Simulation summary

Formula; Space group; Case; Functional; Result; measured
orthorhombic CdNi₅; Cmmm; -; SevenNet-0 (machine-learned potential); lowest optical phonon frequency at Γ (imaginary shown as negative) 88.24 cm-1; -
α-MoB2; P6/mmm; -0.5% uniaxial strain along [1-100]; r2SCAN; volume per atom 8.7 Å³ per atom; unstrained MoB2 (P6/mmm): volume 8.27 Å³/atom (diffraction)